Compound & Symmetry & System & Theory & Remark & Result & experiment \\
\hline
wurtzite ZnO & P63mc & +5.4% shear strain between [0001] and [11-20] & PBEsol & - & strain energy E$_s$ 3.840 meV atom⁻¹; shear component of the stress tensor 1.937 GPa & - \\
Ga$_2$NSb & P-4m2, no. 115 & - & PBEsol & - & mass per unit volume 6.224 g/cm3; mean nearest-neighbor separation 2.224 angstrom; cell length a 3.126 angstrom; c-axis lattice parameter 7.515 angstrom; average distance from the N site to its 4 nearest neighbors 1.962 angstrom & - \\
WNbIrPt & Pmm2 & on the lattice of WMoIrPt & PBE & - & N(E) within ~0.2 eV of E$_F$ 0.680 states/eV per atom; average band velocity magnitude at E$_F$ 4.456 10⁵ m/s & - \\
MnPdCoFe & Pmmm, no. 47 & - & SevenNet-l3i5 (machine-learned potential) & doubtful: it relaxed to a cell whose proportions differ from the given one's by over 8% & volume per atom 13 Å^3/atom & - \\
GdPd9Tl2 & R-3m & - & PBE+U & - & calculated band gap on the k-point mesh, which may exceed the true gap (0 if below 0.1 eV) 0.00 eV & - \\
Sr2SbNbO6 & P4/mmm & - & r²SCAN & - & volume per atom 14 Å^3/atom & - \\
NbCrCN & R3m, no. 160 & - & PBEsol & - & net magnetic moment μ 0.5 Bohr magnetons per atom & - \\
SbVSe$_4$ & - & nanosheet, uniaxial ΔL/L$_0$ = -1.6% along the in-plane direction orthogonal to a shortest lattice vector & PBEsol & - & calculated electronic band gap 0.0 eV & - \\
MoTiGe$_2$ & P-6m2, no. 187 & - & optB88-vdW & - & calculated electronic band gap 0.0 eV & - \\
VTiNb$_2$Se$_8$ & C2/m, no. 12 & - & PBEsol & - & net magnetic moment μ 0.2 Bohr magnetons per atom & - \\
cubic TaC & - & - & LDA & - & volume per atom 11 Å^3/atom & volume 11.04 Å³/atom (diffraction) \\
SnHfSe$_2$Te$_2$ & P-6m2, no. 187 & external pressure of 3 GPa & PBE+D3(BJ) & - & cell length a 3.757 angstrom; c-axis lattice parameter 12.29 angstrom; mass per unit volume 7.853 g/cm3; mean nearest-neighbor separation 2.812 angstrom; average distance from the Hf site to its 6 nearest neighbors 2.847 angstrom & - \\
SbNb$_2$AsO$_{10}$ & Pm, no. 6 & +3.6% isotropic strain within the (001) plane & r²SCAN & - & mean biaxial stress (tension positive) 10.48 GPa & - \\
Ti3Zn & Pmm2 & -1.5% biaxial strain in the (001) plane & LDA (VWN) & - & N(E) within ~0.2 eV of E$_F$ 1.089 states/eV per atom; average band velocity magnitude at E$_F$ 1.597 10⁵ m/s & - \\
ZrC & R3m, no. 160 & - & MACE-MPA-0 (machine-learned potential) & - & total energy with respect to the P63mc structure (form 1) 13.14 meV atom⁻¹ & - \\
CrN & I4/mmm & -2.4% uniaxial strain along [110] & LAK & doubtful: it includes the strain energy of another functional's geometry & strain energy E$_s$ 25.87 meV atom⁻¹ & - \\
rock-salt PbTe & Fm-3m & +1.5% uniaxial strain along [111] & CHGNet 0.3.0 (machine-learned potential) & - & volume per atom 36 Å^3/atom & unstrained PbTe (Fm-3m): volume 33.36 Å³/atom (120 K, diffraction) \\
Pt$_2$SnS$_6$ & P-31m, no. 162 & +1% isotropic strain within the (0001) plane & PBE+D3(BJ) & - & hole conductivity effective mass (directional harmonic mean) 0.700 m_0; strain energy E$_s$ 2.215 meV atom⁻¹; mean biaxial stress (tension positive) 1.782 GPa & - \\
ReMoS2Se2 & P3m1 & - & SCAN & - & N(E) within ~0.2 eV of E$_F$ 0.442 states/eV per atom & - \\
TiAlBaLaO$_6$ & F-43m, no. 216 & lattice fixed to that of LaPbAlTiO$_6$ & SCAN & - & calculated direct gap E$_g$,dir 3.342 eV & - \\
SiO$_2$ & I4/mmm, no. 139 & - & PBEsol & - & cell length a 8.977 angstrom; c-axis lattice parameter 5.255 angstrom; mass per unit volume 1.885 g/cm3; mean nearest-neighbor separation 1.611 angstrom; distance from oxygen to the closest atom in its first coordination shell 1.608 angstrom; longest center-to-vertex distance in the O coordination polyhedron 1.615 angstrom & SiO2 (amorphous, fused quartz): density 2.2 g/cm³ (298 K) \\
NbZrHfN$_3$ & P2$_1$/m, no. 11 & - & revTPSS & - & N(E) within ~0.4 eV of E$_F$ 0.331 states/eV per atom & - \\
TiSiC$_2$ & P3m1, no. 156 & lattice fixed to that of NbSiC$_2$ & LDA & - & calculated direct gap E$_g$,dir 0.638 eV & - \\
L1₂-ordered AgPt$_3$ & - & - & r²SCAN & - & volume per atom 16 Å^3/atom & volume 14.83 Å³/atom (diffraction) \\